DFT results

compound & symmetry & system & method & remark & result & measured \\
\hline
ScC2 & P6/mmm & in the ScB2 lattice & DFT (PBEsol) & - & mean density of states in a window of roughly ±0.2 eV centred on E_F 0.516 states/eV per atom; average Fermi velocity 5.771 10⁵ m/s; direction-averaged Drude plasma frequency 7.635 eV; intraband plasma frequency ω_p (E ∥ ab) 8.430 eV; intraband plasma frequency ω_p (E ∥ c) 5.724 eV; ρ_0λ averaged over transport directions 5.724 10⁻¹⁶ Ω m² & - \\
delafossite AgInO2 & R-3m & +0.5% biaxial strain in the (0001) plane & DFT (PBEsol) & - & mean atomic volume 14.7 A^3/atom & unstrained AgInO2 (R-3m): volume = 14.63 Å³/atom (diffraction) \\
tungsten mononitride & P63/mmc & - & MACE-MPA-0 (machine-learned potential) & - & Voigt–Reuss–Hill shear modulus 233.2 GPa; E_VRH 607.7 GPa; relative energy E_rel vs. the WC-type polymorph 38.51 meV/atom & WN (phase not stated): Young's modulus = 390 GPa (single crystal) \\
zirconium silicate & Imm2 & - & DFT (PBE) & - & mass per unit volume 2.087 g cm⁻³; nearest-neighbor distance averaged over all atoms 1.714 angstrom; unit-cell edge length a 5.902 angstrom; cell length b 10.04 angstrom; cell length c 9.845 angstrom; mean bond length between the Zr site and its 4 nearest neighbours 1.959 angstrom & ZrSiO4 (phase not stated): density = 4.6 g/cm³ (293 K) \\
ordered InP0.4As0.6 & R3m & - & PET-OMat-S (machine-learned potential) & - & lowest zone-center optical phonon frequency (negative if imaginary) 33.28 cm⁻¹ & - \\
monoclinic sodium hydroxide & P21/m & biaxial ε_∥ = +1%, (001) plane & PET-MAD-S 1.6 (machine-learned potential) & - & energy difference ΔE with respect to the unstrained lattice 0.671 meV/atom; mean in-plane stress σ_∥ (positive = tensile) 1.030 GPa & - \\
cubic BaTiO3 & Pm-3m & - & HSE06 hybrid DFT & - & computed E_g (direct) 3.261 eV & band gap = 3.41 eV (thermal gap from high-temperature equilibrium conductivity (above 600 C), conductivity minimum vs PO2) \\
Zr3WGe3Si5 & P2 & - & r²SCAN+rVV10 & doubtful: it includes the strain energy of another functional's geometry & formation energy per atom -0.40 eV/atom & - \\
ordered AlSe0.5S0.5 & P-6m2 & - & PBE+D3 & - & second-order elastic constant C33 39.43 GPa; second-order elastic constant C44 8.17 GPa; ν_H 0.259 & - \\
RhNiAl2 & P4/mmm & biaxial ε_∥ = -2.4%, (001) plane & DFT (PBEsol) & - & mean density of states in a window of roughly ±0.2 eV centred on E_F 0.371 states/eV per atom; average Fermi velocity 5.280 10⁵ m/s; energy difference ΔE with respect to the unstrained lattice 8.791 meV/atom; mean in-plane stress σ_∥ (positive = tensile) -4.383 GPa & - \\
ordered AlP0.75As0.25 & Amm2 & - & DFT (PBE) & - & hole effective mass (harmonic mean over directions) 0.305 m₀; Voigt–Reuss–Hill shear modulus 45.21 GPa; E_VRH 113.8 GPa & - \\
rock salt gallium arsenide & - & - & DFT (PBEsol) & - & mean atomic volume 18.7 A^3/atom & GaAs (F-43m): volume = 22.59 Å³/atom (diffraction) \\